First-principles data

According to r²SCAN, Rb2SnSb2 [Ibam] has a cell length a of 7.812 Å, a lattice constant b of 14.98 Å and a cell parameter along the c axis of 7.497 Å.
At the r²SCAN level, Ta substituting for Zr (8-fold site) in Zr5GaSn3 [P63/mcm] (1 in 20) shows a cell length a of 8.675 Å, a cell parameter along the c axis of 5.870 Å, an average distance from the impurity site to the 8 nearest atoms of 2.992 Å and a volumetric strain based on volume per atom of -0.851 %.
At the HSE06 level, NaLi2Sb [Fm-3m] shows a cell length a of 6.792 Å, a ρ of 3.364 g/cm³, a nearest-neighbor distance averaged over all atoms of 2.941 Å and a minimum nearest-neighbour distance of 2.941 Å.
According to r²SCAN, Hf at the Y position (HfY) (next to 12 Si) in hexagonal yttrium platinum silicide Y2PtSi3 [P6/mmm, #191] (1 in 8) has a cell length a of 8.072 Å, a cell parameter along the c axis of 4.056 Å, an average distance from the impurity site to the 12 nearest atoms of 3.049 Å and a volumetric strain based on volume per atom of -2.114 %.
At the r²SCAN level, tetragonal ScHfCo2 intermetallic [P4/mmm, #123] shows a cell length a of 3.153 Å and a cell parameter along the c axis of 6.317 Å.
According to r²SCAN, V substituting for Ge in Ag2In2GeSe6 [Cc] (1 in 4) has a cell length a of 12.91 Å, a lattice constant b of 7.543 Å, a cell parameter along the c axis of 12.85 Å, an average distance from the impurity site to the 4 nearest atoms of 2.331 Å and a volumetric strain based on volume per atom of -0.334 %.
According to r²SCAN, YNi3AlB [P6/mmm] has a cell length a of 5.178 Å and a cell parameter along the c axis of 6.653 Å.
In experiments on YbNi2 (Fd-3m), a = 7.096 Å (cubic Laves phase C15, 300 K, powder XRD). At the GGA-PBEsol level, MgCu2-type YbNi2 shows a cell length a of 7.001 Å.
According to r²SCAN, vanadium at the Ge position in tetragonal MgGeAs2 [I-42d, #122] (1 in 8) has a cell length a of 5.946 Å, a cell parameter along the c axis of 11.14 Å, an average distance from the impurity site to the 4 nearest atoms of 2.392 Å and a volumetric strain based on volume per atom of -0.120 %.
At the r²SCAN level, Br at the Se position (BrSe) in tetragonal CuGa2AsSe2 [I-4m2, #119] (1 in 10) shows a cell length a of 4.007 Å, a cell parameter along the c axis of 16.90 Å, an average distance from the impurity site to the 4 nearest atoms of 2.690 Å and a volumetric strain based on volume per atom of 2.108 %.
At the r²SCAN level, As substituting for S in Zn4SSe2Te [R3m] (1 in 4) shows a cell length a of 4.031 Å, a cell parameter along the c axis of 40.01 Å, an average distance from the impurity site to the 4 nearest atoms of 2.389 Å and a volumetric strain based on volume per atom of 0.574 %.
At the HSE06 level, orthorhombic thallium iron bromide TlFeBr3 [Pnma, #62] shows a cell length a of 9.525 Å, a lattice constant b of 4.034 Å, a cell parameter along the c axis of 15.27 Å, a ρ of 5.659 g/cm³, a nearest-neighbor distance averaged over all atoms of 2.739 Å and a minimum nearest-neighbour distance of 2.530 Å.
At the r²SCAN level, Ir at the Rh position (IrRh) in orthorhombic RhPt5In2 intermetallic [Pbam, #55] (1 in 4) shows a cell length a of 5.671 Å, a lattice constant b of 11.35 Å, a cell parameter along the c axis of 3.978 Å, an average distance from the impurity site to the 12 nearest atoms of 2.820 Å and a volumetric strain based on volume per atom of 0.071 %.
According to r²SCAN, Sn at the Ir position (SnIr) in A15 Cr3Ir (25% Sn) has a cell length a of 4.657 Å, an average distance from the impurity site to the 12 nearest atoms of 2.685 Å and a volumetric strain based on volume per atom of 3.015 %.
At the r²SCAN+D3(BJ) level, orthorhombic molybdenum vanadium selenide Mo3VSe8 [Pmm2, #25] shows a cell length a of 3.304 Å, a lattice constant b of 12.82 Å and a cell parameter along the c axis of 5.735 Å.
According to r²SCAN, Ga at the Be position (GaBe) in orthorhombic BeSiN2 [Pna21, #33] (1 in 8) has a cell length a of 5.012 Å, a lattice constant b of 5.785 Å, a cell parameter along the c axis of 4.745 Å, an average distance from the impurity site to the 4 nearest atoms of 1.950 Å and a volumetric strain based on volume per atom of 3.159 %.
According to GGA-PBEsol, rhombohedral Co3GaAl3 intermetallic [R-3m, #166] has a cell length a of 7.944 Å and a cell parameter along the c axis of 4.882 Å.
At the r²SCAN level, a sheet of ZrSeTe shows a cell length a of 3.923 Å and an out-of-plane distance between the outermost atoms of 3.299 Å.
At the r²SCAN level, Ni at the Rh position (NiRh) in orthorhombic RhPt2Zn intermetallic [Cmmm, #65] (1 in 8) shows a cell length a of 5.519 Å, a lattice constant b of 7.525 Å, a cell parameter along the c axis of 2.746 Å, an average distance from the impurity site to the 12 nearest atoms of 2.705 Å and a volumetric strain based on volume per atom of -0.672 %.
According to GGA-PBEsol, rhombohedral chromium hafnium carbide Cr2Hf2C3 [R3m, #160] (remark: doubtful) has a cell length a of 3.149 Å and a cell parameter along the c axis of 27.49 Å.
At the GGA-PBEsol level, Li substituting for Co in TiCo [Pm-3m] (1 in 16) shows a cell length a of 2.944 Å, an average distance from the impurity site to the 8 nearest atoms of 2.575 Å and a volumetric strain based on volume per atom of 0.353 %.
According to r²SCAN, Hg substituting for Cd (site 2 of 2) in Cd2Zn3S5 [Cm] (1 in 6) has a cell length a of 13.12 Å, a lattice constant b of 3.921 Å, a cell parameter along the c axis of 9.681 Å, an average distance from the impurity site to the 4 nearest atoms of 2.550 Å and a volumetric strain based on volume per atom of 0.135 %.
According to r²SCAN+D3(BJ), As substituting for S (next to 1 Hf and 2 Ta) in HfTa2Pt2S10 [P-1] (1 in 20) has a cell length a of 3.496 Å, a lattice constant b of 6.767 Å, a cell parameter along the c axis of 13.28 Å, an average distance from the impurity site to the 3 nearest atoms of 2.570 Å and a volumetric strain based on volume per atom of 0.642 %.
According to r²SCAN+D3(BJ), Hf3TaSe4Te4 [Cm] has a cell length a of 14.61 Å, a lattice constant b of 3.781 Å, a cell parameter along the c axis of 13.10 Å, a ρ of 7.856 g/cm³, a nearest-neighbor distance averaged over all atoms of 2.699 Å and an angle between the a and c axes of the conventional cell of 115.7 deg.
According to r²SCAN, monoclinic Cu2HgSiS3Te [Cm, #8] has a cell length a of 8.029 Å, a lattice constant b of 7.972 Å and a cell parameter along the c axis of 6.559 Å.
According to r²SCAN, monoclinic titanium copper antimonide Ti10CuSb5 [C2, #5] has a cell length a of 11.70 Å, a lattice constant b of 10.47 Å and a cell parameter along the c axis of 5.214 Å.
According to r²SCAN, Al at the As position (AlAs) in orthorhombic Ba4AsSe2 [Cmcm, #63] (25% Al) has a cell length a of 4.680 Å, a lattice constant b of 15.29 Å, a cell parameter along the c axis of 15.71 Å, an average distance from the impurity site to the 6 nearest atoms of 3.550 Å and a volumetric strain based on volume per atom of 2.207 %.
At the r²SCAN level, tetragonal Mo5Ag2 intermetallic [I4/mmm, #139] shows a cell length a of 3.158 Å and a cell parameter along the c axis of 22.74 Å.
At the r²SCAN level, Cl at the Se position (ClSe) in monoclinic Cd2Hg2S3Se [Pm, #6] (1 in 4) shows a cell length a of 6.005 Å, a lattice constant b of 4.228 Å, a cell parameter along the c axis of 8.463 Å, an average distance from the impurity site to the 4 nearest atoms of 2.903 Å and a volumetric strain based on volume per atom of 1.254 %.
According to r²SCAN, Zr substituting for Al (6-fold site) in δ-Pd2Al3 [P-3m1] (3.7% Zr) has a cell length a of 4.248 Å, a cell parameter along the c axis of 5.163 Å, an average distance from the impurity site to the 6 nearest atoms of 2.666 Å and a volumetric strain based on volume per atom of 1.493 %.
According to r²SCAN, Pt at the Mg position (PtMg) in chalcopyrite MgGeP2 (1 in 8) has a cell length a of 5.785 Å, a cell parameter along the c axis of 10.32 Å, an average distance from the impurity site to the 4 nearest atoms of 2.350 Å and a volumetric strain based on volume per atom of -1.847 %.
According to r²SCAN, tetragonal hafnium selenide Hf5Se4 [I4/m, #87] has a cell length a of 10.43 Å and a cell parameter along the c axis of 3.504 Å.